Calculated properties

At the r2SCAN level, tetragonal CaScGa intermetallic (#129) shows a mean density of states in a window of roughly ±0.2 eV centred on E_F of 0.346 states/eV per atom.
According to PBEsol, trigonal VWSi2C4 (#156) has a single-crystal elastic constant C33 of 439.0 GPa, a single-crystal elastic constant C44 of 65.44 GPa, a ν_VRH of 0.314, a polycrystalline P-wave velocity of 7.526 km/s, a transverse sound velocity v_t of the polycrystalline aggregate of 3.922 km/s and an elastic Debye temperature θ_D of 586.7 K.
At the PBEsol level, monoclinic ordered PbS0.4Te0.6 (#12) (remark: doubtful: it relaxed to a cell whose proportions differ from the given one's by over 8%) shows a K_0 of 50 GPa.
At the MACE-MPA-0 (machine-learned potential) level, Sr2CN2O (R-3m) (remark: without LO-TO splitting) shows a highest Γ-point phonon frequency of 2108 cm⁻¹.
At the vdW-DF3-opt1 level, hexagonal Sc2SbBi (#194) (at 2 GPa) shows a mean density of states in a window of roughly ±0.2 eV centred on E_F of 0.231 states/eV per atom.
At the BEEF-vdW level, HfNbPtS6 (P3m1) shows a mean density of states in a window of roughly ±0.2 eV centred on E_F of 0.277 states/eV per atom.
Experimentally, ScN (Fm-3m) has a Debye temperature of 721 K. At the PET-OMAD-S (machine-learned potential) level, rock-salt ScN shows a polycrystalline P-wave velocity of 9.687 km/s, a transverse sound velocity v_t of the polycrystalline aggregate of 6.107 km/s and an elastic Debye temperature θ_D of 896.1 K.
At the MACE-MPA-0 (machine-learned potential) level, hexagonal W4AlC2As (#187) shows an atomic volume of 13 Å^3/atom.
As measured, NbSe2 (P63/mmc) has a volume of 21.44 Å³/atom (diffraction). According to GFN1-xTB (tight binding), 2H-NbSe2 (#194) has an atomic volume of 18 Å^3/atom.
At the PBEsol level, CaHfNb2B8 (Immm) shows a mean density of states in a window of roughly ±0.4 eV centred on E_F of 0.153 states/eV per atom, a Hill shear modulus of 232.9 GPa, a Hill-averaged Young's modulus of 528.8 GPa, a ν_VRH of 0.135, a polycrystalline P-wave velocity of 8.883 km/s and a transverse sound velocity v_t of the polycrystalline aggregate of 5.770 km/s.
At the PET-OMAD-S+D3(BJ) (machine-learned potential) level, hexagonal SbTeCl (#186) shows an atomic volume of 29 Å^3/atom.
According to WC, monoclinic ZnPt2Si2 (zinc platinum silicide) (#12) has a computed band gap of 0.0 eV.